Task: estimate the DFT-PBEsol result for Rb$_{3}$TeF (space group Pm$\bar{3}$m, no. 221) (+3% biaxial strain in the (001) plane).
Answer: volume 34.3 Å³ per atom

Q: What does DFT-PBEsol give for Ca6InGaO2 (space group Fm-3m) (at 1 GPa)?
A: The volume is 21.4 Å³ per atom.

Q: What does PET-MAD-S 1.6+D3(BJ) (machine-learned potential) give for francium cesium bromide (FrCs$_{3}$Br$_{4}$) (space group Cmmm, no. 65) (-2.25% biaxial strain in the (010) plane)?
A: The volume is 46.6 Å³ per atom.

Task: estimate the r2SCAN+rVV10 result for ordered PbSnSe$_{0.5}$S$_{0.5}$Te (space group Pm, no. 6).
Answer: volume 29.7 Å³ per atom

Task: estimate the MACE-MPA-0 (machine-learned potential) result for cesium copper chloride (CsCuCl$_{2}$) (space group R$\bar{3}$m, no. 166).
Answer: volume 45.4 Å³ per atom

Task: estimate the HSE12s result for Ti4SiSn (space group C2/m).
Answer: volume 16.6 Å³ per atom

Task: estimate the DFT-r2SCAN result for NaCa$_{2}$AsO (space group P4/mmm, no. 123).
Answer: volume 19.4 Å³ per atom

Task: estimate the r2SCAN+D3(BJ) result for AuAlS2 (space group Pccm).
Answer: volume 22.0 Å³ per atom

Task: estimate the DFT-HSE06 result for B1 InN (-2.4% biaxial strain in the (110) plane).
Answer: volume 12.1 Å³ per atom
Experimentally, unstrained InN (P63mc) has a volume of 15.39 Å³/atom (diffraction).

Task: estimate the DFT-r2SCAN result for rhenium tin germanide (Re$_{3}$SnGe$_{2}$) (space group P6/mmm, no. 191).
Answer: volume 18.1 Å³ per atom

Task: estimate the SG4 result for the Cd-Al compound Cd$_{2}$Al (space group Cmmm, no. 65).
Answer: volume 19.8 Å³ per atom

Task: estimate the PET-OMat-S (machine-learned potential) result for ordered Mg$_{0.25}$Hg$_{0.25}$Zn$_{0.5}$Te (space group P3m1, no. 156).
Answer: volume 32.6 Å³ per atom

Task: estimate the DFT-PBEsol result for CsLi2RhCl6 (space group R-3) (at a pressure of 6 GPa).
Answer: volume 21.6 Å³ per atom

Task: estimate the DFT-r2SCAN result for AuSbO$_{4}$ (space group C2/c, no. 15).
Answer: volume 16.6 Å³ per atom

Q: What does PET-OMAD-S (machine-learned potential) give for Sc3Pd2Ga3Si (space group P-62m)?
A: The volume is 16.9 Å³ per atom.

Q: What does DFT (LDA) give for W3Rh2Pt (space group P3m1)?
A: The volume is 14.6 Å³ per atom.

Q: What does GFN1-xTB (tight binding) give for ordered CGe$_{0.6}$Si$_{0.4}$ (space group R3m, no. 160) (remark: doubtful: it relaxed to a cell whose proportions differ from the given one's by over 8%)?
A: The volume is 12.4 Å³ per atom.

Q: What does DFT-HSE06 give for NiAs-type AlAs (space group P6$_{3}$/mmc, no. 194)?
A: The volume is 18.0 Å³ per atom.
Measurements on AlAs (F-43m) find a volume of 22.67 Å³/atom (diffraction).

Q: What does DFT-r2SCAN give for magnesium yttrium oxide (MgY$_{2}$O$_{4}$) (space group Imma, no. 74)?
A: The volume is 14.0 Å³ per atom.

Task: estimate the AM05 result for gold bismuth selenide (Au$_{3}$BiSe$_{4}$) (space group C2/m, no. 12).
Answer: volume 22.7 Å³ per atom

Task: estimate the DFT (LDA) result for ordered Ca$_{4}$Sn$_{0.5}$Ge$_{0.5}$P (space group I4/mmm, no. 139) (at 3 GPa).
Answer: volume 26.6 Å³ per atom

Q: What does PET-MAD-S 1.6 (machine-learned potential) give for ordered Ge$_{0.25}$Si$_{0.75}$ (space group P$\bar{4}$m2, no. 115)?
A: The volume is 20.8 Å³ per atom.

Q: What does GFN1-xTB (tight binding) give for Ga$_{4}$NP$_{2}$As (space group Cm, no. 8) (+2.4% biaxial strain in the (001) plane)?
A: The volume is 20.8 Å³ per atom.

Q: What does MS-B86bl give for WZ GaAs?
A: The volume is 23.4 Å³ per atom.
Experimentally, GaAs (F-43m) has a volume of 22.59 Å³/atom (diffraction).

Task: estimate the PET-MAD-S 1.6+D3(BJ) (machine-learned potential) result for AuPS2 (space group Pm) (+2% biaxial strain in the (100) plane).
Answer: volume 22.5 Å³ per atom

Task: estimate the DFT-PBEsol result for Ta2WMoC4 (space group Amm2).
Answer: volume 10.8 Å³ per atom

Q: What does PET-OMAD-S+D3(BJ) (machine-learned potential) give for rhombohedral KNbO$_{3}$?
A: The volume is 12.6 Å³ per atom.
As measured, KNbO3 (P4mm) has a volume of 12.98 Å³/atom (diffraction).

Task: estimate the rev-vdW-DF2 result for CdI2-type SiS2 (space group P-3m1) (+1.5% uniaxial strain along [11-20]).
Answer: volume 18.5 Å³ per atom
Measurements on unstrained SiS2 (I-42d) find a volume of 21.34 Å³/atom (diffraction).

Q: What does WC give for the Pd-Sn-Bi compound Pd$_{4}$SnBi (space group F$\bar{4}$3m, no. 216)?
A: The volume is 18.2 Å³ per atom.

Task: estimate the DFT-r2SCAN result for Lu$_{3}$InC$_{2}$F$_{4}$ (space group Cm, no. 8) (remark: doubtful: two programs disagree under PBEsol).
Answer: volume 13.8 Å³ per atom

Task: estimate the DFT (LDA) result for Ni$_{5}$PTe$_{2}$ (space group I4/mmm, no. 139) (remark: doubtful: it relaxed to a cell whose proportions differ from the given one's by over 8%).
Answer: volume 14.8 Å³ per atom

Q: What does PET-OMat-S+D3(BJ) (machine-learned potential) give for AlB4N5 (space group R3m)?
A: The volume is 6.7 Å³ per atom.